Crystal	Symmetry	System	expt.	Method	Remark	Result
In2SeS	R3m	-	-	PET-OMAD-S (machine-learned potential)	-	atomic volume 24.2 A^3/atom
LuIn3GaN5	#160	-	-	DFT-PBEsol	-	lowest Γ-point phonon frequency excluding acoustic modes (imaginary reported as negative) 44.78 1/cm; lattice thermal conductivity (κxx + κyy + κzz)/3 at room temperature 38.01 W/(m·K); κph(300 K) perpendicular to the c axis 45.34 W/(m·K); Tr(κL)/3 at room temperature with zero isotopic mass variance 38.51 W/(m·K)
gallium(III) antimonide	#136	-	-	DFT-r2SCAN	-	atomic volume 30.5 A^3/atom
LiZnP	F-43m	-	volume = 16.08 Å³/atom (diffraction)	DFT-PBEsol	-	atomic volume 15.1 A^3/atom
Ba3SeTe2	#71	-	-	vdW-DF3-opt2	-	atomic volume 40.5 A^3/atom
ZnPbHg2SeTe3	#25	-	-	DFT-PBEsol	without LO-TO splitting	maximum zone-center phonon frequency (no LO-TO splitting) 199 1/cm
NiCuZnAl	P4mm	-	-	DFT-HSE06	doubtful: it includes the strain energy of another functional's geometry	formation energy from the elements -0.35 eV atom⁻¹
Ca8Pd3Au	P422	-	-	DFT-PBEsol	-	lowest Γ-point phonon frequency excluding acoustic modes (imaginary reported as negative) 16.56 1/cm
SnSi7	#121	external pressure of 1 GPa	-	PET-OMat-S (machine-learned potential)	-	atomic volume 21.7 A^3/atom
Ag2CdZrS4	#121	-	-	DFT-HSE06	-	calculated band gap 2.31 eV
rhombohedral elemental selenium	#148	external pressure of 4 GPa	-	r2SCAN+D3(BJ)	-	lowest Γ-point phonon frequency excluding acoustic modes (imaginary reported as negative) 92.86 1/cm
TiNbMo2	Pm	-	-	revTPSS	-	DOS within ~0.2 eV of EF 1.043 states/eV per atom; mean Fermi speed 3.991 10⁵ m/s